Crystal & Space group & Method & Result & measured \\
\hline
tetragonal BaMgPt$_2$Sc & I$\bar{4}$m2, no. 119 & r²SCAN & bare intraband plasma frequency ħω_p 3.35 eV; minimum principal-axis bare plasma energy ħω_p,min 3.04 eV; lowest bulk plasmon energy 7.73 eV; −ε′/ε″ (633 nm) 0.28; solar-weighted absorptance of an optically thick sample 46 %; VLT (10 nm film) 42 % & - \\
orthorhombic AgS$_4$SbSn & Imma, no. 74 & r²SCAN & electric field gradient (EFG) V$_{zz}$ at silver nuclei 2.65 ×10²¹ V/m²; η of the EFG at Ag 0.14; electric field gradient (EFG) V$_{zz}$ at tin nuclei -5.66 ×10²¹ V/m²; η of the EFG at Sn 0.36; electric field gradient (EFG) V$_{zz}$ at antimony nuclei 2.23 ×10²¹ V/m²; η of the EFG at Sb 0.80 & - \\
orthorhombic K$_4$Nb$_2$S$_{11}$ & Pca2$_1$, no. 29 & HSE06 & calculated direct gap E$_g$^dir 2.28 eV; bandgap calculated with spin–orbit coupling (SOC) 2.27 eV & - \\
orthorhombic CaCu & Cmcm, no. 63 & r²SCAN & number of electrons in occupied 3d states per Cu atom 9.9; Cu 3d-band center vs. E$_F$ (occupied states) -3.06 eV & - \\
tetragonal AuO$_2$Zr$_2$ & I4/mmm, no. 139 & r²SCAN & (ρλ)_max (worst transport axis) 33.7 ×10⁻¹⁶ Ω m² & - \\
monoclinic As$_3$C$_3$Ta$_4$Zr$_2$ & C2/c, no. 15 & r²SCAN & number of electrons in occupied 4d states per Zr atom 3.0; number of electrons in occupied 5d states per Ta atom 3.9; Ta 5d-band center vs. E$_F$ (occupied states) -3.77 eV; number of electrons in occupied 2p states per C atom 3.3; C 2p-band center vs. E$_F$ (occupied states) -4.57 eV; number of electrons in occupied 4s states per As atom 1.5 & - \\
trigonal Ag$_2$Br$_9$Cs$_3$Pu & P$\bar{3}$m1, no. 164 & r2SCAN+U & minimum Ag–Br interatomic distance 2.71 Å; minimum Pu–Br interatomic distance 2.82 Å; minimum Cs–Br interatomic distance 3.80 Å & - \\
orthorhombic PdSb$_2$ & Pnnm, no. 58 & r²SCAN & Sb quadrupolar coupling constant C$_Q$ (absolute value) 93.5 MHz; position of the highest-frequency peak in the antimony NQR spectrum 28.0 MHz & - \\
cubic CoMgRuV & F$\bar{4}$3m, no. 216 & r²SCAN & CIELAB lightness L* 84; CIE a* 1; b* coordinate in CIELAB colour space 0.00; CIELAB chroma 1 & - \\
cubic La2O3 & Ia-3 & r²SCAN & incompressibility 119 GPa & La2O3 (P-3m1): bulk modulus 113 GPa (powder, high-pressure equation of state) \\
monoclinic F$_2$OSe & P2$_1$, no. 4 & r2SCAN+rVV10 & energy separation between the two highest valence bands 0.01 eV & - \\
cubic Fe$_2$RuV & F$\bar{4}$3m, no. 216 & r²SCAN & magnetic polarization J 1.12 T; spin polarization at E$_F$ -34 % & - \\
C4H8Li2O8 & P-1 & r2SCAN+rVV10 & bulk modulus divided by modulus of rigidity 2.41; longitudinal speed of sound 5.46 km/s; shear sound velocity 2.82 km/s; v$_m$ 3.16 km/s; characteristic Debye temperature Θ 462 K; minimum lattice thermal conductivity 1.5 W/m-K & - \\
Rb2TiCl4F2 & C2/m & r2SCAN+rVV10 & electron effective mass m$_n$* (density of states) 5.0 m₀; N$_C$ (300 K) 2.8e+20 cm⁻³; energy separation to the next conduction band 0.56 eV; effective mass (holes) 1.8 m₀; m$_{dh}$* 2.6 m₀; effective valence band density of states (300 K) 1.1e+20 cm⁻³ & - \\
monoclinic As$_3$C$_3$Ta$_2$Ti$_4$ & C2/c, no. 15 & r²SCAN & As 4s-band center vs. E$_F$ (occupied states) -11.41 eV; number of electrons in occupied 4p states per As atom 3.7; As 4p-band center vs. E$_F$ (occupied states) -3.50 eV & - \\
ScMgIr2 & Fm-3m & r²SCAN & optical reflectivity R at 450 nm 48 %; optical reflectivity R at 550 nm 46 %; optical reflectivity R at 633 nm 61 %; optical reflectivity R at 650 nm 61 % & - \\